r2SCAN gives tetragonal CaNiIn5 (P4/mmm, #123) a mean Ca Bader volume of 13.9 Å3, a mean Ni Bader volume of 16.5 Å3 and a mean In Bader volume of 25.7 Å3.
r2SCAN predicts that tetragonal Sr2PdZn3Ga4 (P-4m2, #115) has a bulk resistivity times mean free path along the axis where the product is largest of 26.6 ×10⁻¹⁶ Ω m².
r2SCAN gives orthorhombic osmium diboride (Pmmn, #59) a bulk elastic modulus of 324 GPa. Experiment gives it a bulk modulus of 343 GPa (equation of state).
r2SCAN+rVV10 predicts that monoclinic FrSb2 (C2/m, #12) has a CBM effective mass of 0.23 m0.
r2SCAN predicts that hexagonal Nb2Mn3Ir (P63/mmc, #194) has a DOS at the Fermi level (SOC included) of 0.65 per eV per atom and an atomisation energy per atom including spin-orbit effects of 5.10 eV/atom.
r2SCAN gives tetragonal Pt3Ga (I4/mcm, #140) an enthalpy of formation of -0.5 eV/atom. Experimentally, Pt3Ga (Pm-3m) has a formation enthalpy of -165 kJ/mol, or -0.428 eV/atom (powder, direct synthesis calorimetry at 1373 K).
r2SCAN gives Y5Ag4Zn (P4/mmm) an average Bader charge of Y of 1.57 e, an average Bader charge of Ag of -1.59 e and an average Bader charge of Zn of -1.49 e.
r2SCAN gives the 119Sn Mössbauer spectrum of trigonal Y2Pd6Sn (P-3m1, #164) a δ_IS (Sn, rel. to CaSnO3 or SnO2) of 1.58 mm/s, a quadrupole splitting (QS) at the Sn site of 1.08 mm/s, an electric field gradient V_zz at Sn of -13.0 ×10²¹ V/m² and an EFG asymmetry (Sn) of 0.00.
r2SCAN gives Ti3Ni4As4 (I-42m) a mean Ti Bader volume of 9.9 Å3, a mean Ni Bader volume of 13.9 Å3 and a mean As Bader volume of 21.6 Å3.
r2SCAN+rVV10 gives orthorhombic Y5Sb4S (Immm, #71) a perceptual lightness L* of 67, a CIELAB a* (+ red, − green) of 0.00, a b* value of 0.00 and a C* (CIELAB color) of 0.00.
r2SCAN predicts that rhombohedral Ag2Ta4O11 (R-3c, #167) has a mean Ag Bader volume of 18.9 Å3, a mean Ta Bader volume of 8.8 Å3 and a mean O Bader volume of 12.1 Å3.
r2SCAN+rVV10 predicts that Ra3PoSe2 (P-3m1) has a Po 6p orbital occupancy per atom of 5.4, an occupied Po 6p band centre relative to the VBM of -0.71 eV, a Se 4p orbital occupancy per atom of 5.5 and an occupied Se 4p band centre relative to the VBM of -1.36 eV.
r2SCAN gives Sr2CaAu4Zn3 (P-4m2) a shortest Au–Zn bond length of 2.57 Å, a shortest Ca–Au bond length of 2.90 Å and a shortest Sr–Zn bond length of 3.40 Å.
r2SCAN gives orthorhombic Cr2Rh5Ir (Amm2, #38) a shortest Cr–Ir bond length of 2.64 Å and a shortest Cr–Rh bond length of 2.64 Å.
r2SCAN predicts that ZrRhAl (Pnma) has a Zr 4d orbital occupancy per atom of 2.9, an occupied Zr 4d band center relative to the Fermi level of -2.56 eV, a Rh 4d orbital occupancy per atom of 8.4, an occupied Rh 4d band center relative to the Fermi level of -3.23 eV, an Al 3p orbital occupancy per atom of 2.2 and an occupied Al 3p band center relative to the Fermi level of -3.17 eV.
r2SCAN predicts that tetragonal LaCoC2 (P41, #76) has a Co quadrupolar coupling magnitude of 48.6 MHz and a highest NQR transition frequency for Co of 10.1 MHz.
HSE06 gives orthorhombic Y4ZnTe3 (Cmmm, #65) a computed bandgap energy of 0.0 eV.
r2SCAN predicts that orthorhombic ScHfGe2 (Amm2, #38) has an average interband contribution to Im(ε) in the 800–2500 nm range of 24.
r2SCAN gives Mg9InBi2 (P4/mmm) an atomic volume of 23 Å³ per atom.
HSE06 predicts that orthorhombic SiSeS (Cmmm, #65) has a computed direct band gap of 3.07 eV and a computed E_g^SOC of 3.04 eV.
r2SCAN gives CsAgBe2F6 (C2/c) a valence-band separation E_v1 − E_v2 of 0.00 eV.
r2SCAN gives cubic ordered V3Ge0.5Si0.5 (Pm-3, #200) a V 3d orbital occupancy per atom of 4.0, an occupied V 3d band center relative to the Fermi level of -1.52 eV, a Ge 4s orbital occupancy per atom of 1.3, an occupied Ge 4s band center relative to the Fermi level of -9.63 eV, a Ge 4p orbital occupancy per atom of 3.3 and an occupied Ge 4p band center relative to the Fermi level of -3.61 eV.
r2SCAN predicts that Y3Mg3Rh2Al (P-62m) has a mean Y Bader volume of 17.3 Å3, a mean Mg Bader volume of 7.7 Å3, a mean Rh Bader volume of 37.9 Å3 and a mean Al Bader volume of 43.2 Å3.
r2SCAN predicts that tetragonal LaPtAgAl2 (P4/nmm, #129) has a DOS at the Fermi level of 0.61 per eV per atom.